Calculated properties

compound & space group & system & method & remark & result & observed \\
\hline
trigonal ordered Sn$_{0.125}$Ge$_{0.25}$Si$_{0.625}$ & P3m1, No. 156 & point defect Ge$_{i}$[0], 48-atom simulation cell & HSE06 & - & density of states within about 0.4 eV of the Fermi energy 0.177 states/eV per atom & - \\
cubic Ba$_2$ZnIn (110) surface & Fm-3m, No. 225 & thickness t = 8.7 Å & HSE06 & - & WF 2.7 eV & - \\
orthorhombic ZnSiP$_2$ & Fdd2, No. 43 & - & GGA-PBEsol & - & volume 19 Å³ per atom & - \\
HfSHBr & R3m & - & rev-vdW-DF2 & - & electron effective mass m* 0.71 m_0 & - \\
tetragonal MgCdSSe (110) surface & P4/mmm, No. 123 & thickness t = 16.3 Å & PBEsol+D3(BJ) & - & WF 5.0 eV & - \\
monoclinic Ga$_3$Al$_3$P$_5$As & P2, No. 3 & point defect P$_{Al}$[0] (next to 1 As and 3 P), 24-atom simulation cell & HLE17 & - & maximum spin magnetic moment on a single atom 0.012 μ_B & - \\
Sr2SeBr2 & R-3m & sheet, 1 layer & vdW-DF-C09 & - & VBM depth below vacuum 6.9 eV & - \\
trigonal WMoSi$_2$C$_4$ & P3m1, No. 156 & - & optB88-vdW & doubtful: it includes the strain energy of another functional's geometry & formation energy from the elements 0.1 eV/atom & - \\
tetragonal Cs$_3$MnI$_5$ & I4/mcm, No. 140 & - & PBEsol+DMFT & - & long-time d-shell moment in the paramagnet (maximum over sites) 4.846 μ_B; highest instantaneous on-site magnetic moment of the d electrons 4.862 μ_B & - \\
BaCuSF & - & slab cut parallel to the (100) plane, ~8 Å thick, outermost F replaced by Cl & HSE06 & - & calculated minimum vertical band gap 2.886 eV & - \\
orthorhombic Pb$_3$Sn$_2$SeTe$_4$ (100) surface & Imm2, No. 44 & thickness t = 4.5 Å & HISS & - & calculated minimum vertical band gap 1.538 eV & - \\
4H-ZnS & P63mc & Sb substituting for S (site 2 of 2), 1 in 16 & SevenNet-0+D3(BJ) (machine-learned potential) & - & ΔE$_{sub}$ 3.0 eV & - \\
orthorhombic U$_2$MoWB$_8$ & Amm2, No. 38 & - & PET-OMat-S (machine-learned potential) & - & formation energy from the elements -0.5 eV/atom & - \\
Sc2TaNbGe2 & - & (001) film, about 15 Å thick, with Zr for the outermost Sc & PBEsol+DMFT & - & long-time d-shell moment in the paramagnet (maximum over sites) 0.096 μ_B; highest instantaneous on-site magnetic moment of the d electrons 1.700 μ_B; quasiparticle mass enhancement factor m*/m$_b$ 1.016 & - \\
D019 Ti$_3$Sn & P6$_3$/mmc, No. 194 & point defect Al$_{Sn}$, 1/6 substitution & LDA & - & density of states within about 0.4 eV of the Fermi energy 1.218 states/eV per atom & - \\
orthorhombic WMoS$_2$Se$_2$ & Pmn2$_1$, No. 31 & point defect Cr$_{W}$, 1/4 substitution & DD-r²SCANH & - & calculated max. energy gap near E$_F$ 1.218 eV; calculated energy gap between occupied and unoccupied states 1.218 eV & WMoS2Se2 (alloy, P63/mmc): optical gap 1.74 eV (nanostructure, UV-Vis absorbance) \\
orthorhombic SrGa$_2$Al (110) surface & Pnma, No. 62 & thickness t = 9.1 Å & HSE06 & - & WF 3.5 eV & - \\
IrAsTe & P21/c & (001) surface, 15.5 Å film & GGA-PBEsol & - & electron affinity (EA) 4.6 eV & - \\
TiTa2VSi8 & C2 & neutral Si vacancy (next to 4 Si, 2 Ta, 1 Ti and 1 V), 36-atom cell & r²SCAN & - & average outward relaxation of the first-neighbor shell around the defect -0.020 Å; maximum displacement of a host atom from its unrelaxed position 0.187 Å & - \\
trigonal ordered Sn$_{1.5}$Si$_{5.5}$C & P3m1, No. 156 & point defect Mg$_{Sn}$ (site 1 of 3), 1/9 substitution & GGA-PBEsol & - & ΔE$_{sub}$ -0.1 eV & - \\
tetragonal ordered Hf$_{0.75}$Zr$_{0.25}$O$_2$ & P-42m, No. 111 & point defect Zr$_{Hf}$[0] (site 1 of 2), 24 atoms per supercell, pure elements as reference & r²SCAN & - & formation energy 0.1 eV & - \\
rhombohedral B$_4$P$_2$AsSb & R3m, No. 160 & - & GGA-PBEsol & doubtful: the gap is so narrow that the bands may be inverted & directional harmonic mean hole mass ⟨1/m$_h$*⟩⁻¹ 0.302 m_0 & - \\
tetragonal HfZrTi$_2$O$_8$ & I-4, No. 82 & - & MACE-MPA-0 (machine-learned potential) & - & volume 11 Å³ per atom & - \\
PtNiAl$_2$ & - & slab cut parallel to the (110) plane, ~8 Å thick, outermost Al replaced by Fe & HSEsol & - & calculated VBM–CBM gap 0.0 eV & - \\
trigonal RbKZn$_2$P$_2$ & P-3m1, No. 164 & - & GGA-PBEsol & - & formation energy from the elements -0.4 eV/atom & - \\
tetragonal GdBi$_2$O$_4$Cl & P4/mmm, No. 123 & point defect Te$_{Cl}$, 1/4 substitution & HSE06 & doubtful: the run may have ended in a false, metastable or unconverged electronic or spin state & calculated max. energy gap near E$_F$ 1.495 eV; calculated energy gap between occupied and unoccupied states 0.000 eV; total magnetization of the cell 28 μ_B & undoped GdBi2O4Cl (P4/mmm): band gap 2.34 eV (powder, diffuse reflectance) \\
orthorhombic LaO$_2$ (100) surface & Immm, No. 71 & thickness t = 11.1 Å & r²SCAN+rVV10 & - & electron affinity (EA) 2.1 eV & - \\
tetragonal Rh$_9$Co$_2$Zn & P4/mmm, No. 123 & point defect v$_{Co}$[0], 48-atom simulation cell & HISS & - & maximum spin magnetic moment on a single atom 2.559 μ_B & - \\
orthorhombic Sc$_8$SnGe$_3$N$_2$ & Amm2, No. 38 & - & HSE06 & doubtful: it includes the strain energy of another functional's geometry & energy of mixing ΔE$_{mix}$ (reference states: Sc$_4$Sn$_2$N and Sc$_4$Ge$_2$N, both in space group I4/mmm) 12.31 meV per atom & - \\
Tl2HgSiTe4 & I-42m & (001) surface, 7.0 Å film & HSE06 & doubtful: it includes the strain energy of another functional's geometry & surface formation energy 0.6 J m⁻² & - \\
cubic SrMoF$_6$ & Fm-3m, No. 225 & point defect S$_{F}$, 1/24 substitution & GGA-PBEsol & - & density of states within about 0.4 eV of the Fermi energy 0.461 states/eV per atom; spin polarization P close to the Fermi level 98.73 %; total magnetization of the cell 7 μ_B; maximum spin magnetic moment on a single atom 1.242 μ_B & - \\
monoclinic AgCu$_8$In$_3$ & Cm, No. 8 & point defect v$_{In}$[0] (next to 3 Ag, 12 Cu and 1 In), 36 atoms per supercell, pure elements as reference & PET-OMat-S (machine-learned potential) & - & formation energy 1.6 eV & - \\